Simulation summary

At the BLYP level, A15 Zr3Au [Pm-3n] shows a mean atomic volume of 22 Å³ per atom. Measurements on it find a volume of 20.64 Å³/atom (diffraction).